Calculated properties

1. AuCoS₂ in P6₃/mmc: BLYP+U electron band mass 0.59 m_0
2. N₂TiW₂Zr in Amm2: optB86b-vdW atomic volume 13.1 Å3/atom
3. CaCr₄MnSe₈ in F4̄3m: MACE-MPA-0 (machine-learned potential) G_VRH 16.61 GPa, E_VRH 45.80 GPa, elastic stiffness constant C11 78.47 GPa, elastic stiffness constant C12 54.78 GPa, elastic stiffness constant C44 20.84 GPa, ν (Hill average) 0.378
4. CuNb₂Sb₃ in P4̄m2: DFT-r2SCAN atomic volume 19.8 Å3/atom
5. CsLaTe₂ in R3m, -2.4% uniaxial strain along [11-20]: DSH calculated band gap 2.70 eV
6. Ti3CuB4 in Pmmm: DFT-PBEsol intrinsic resistivity at 300 K 22.4 micro-ohm cm
7. Ag₂Cl₆KY in R3̄: DFT-HSE06 atomic volume 30.9 Å3/atom
8. Al₂BeN₄Si in I4̄2m: DFT-HSE06 calculated band gap 4.71 eV
9. AlGaN₄Y₂ in I4̄: AM05 atomic volume 12.9 Å3/atom
10. beta-Sn in I4₁/amd, -3.6% uniaxial strain along [100]: PET-OMat-S (machine-learned potential) atomic volume 28.2 Å3/atom [measured: unstrained Sn (I41/amd): volume 27.05 Å³/atom (diffraction)]
11. AlGaLaMn₂Si in P4mm: DFT-r2SCAN (remark: doubtful: it relaxed to a cell whose proportions differ from the given one's by over 8%) calculated band gap 0.00 eV
12. AlCu₂Pt in P4/mmm, on the lattice of NiCu2Al: DFT-HSE06 calculated band gap 0.00 eV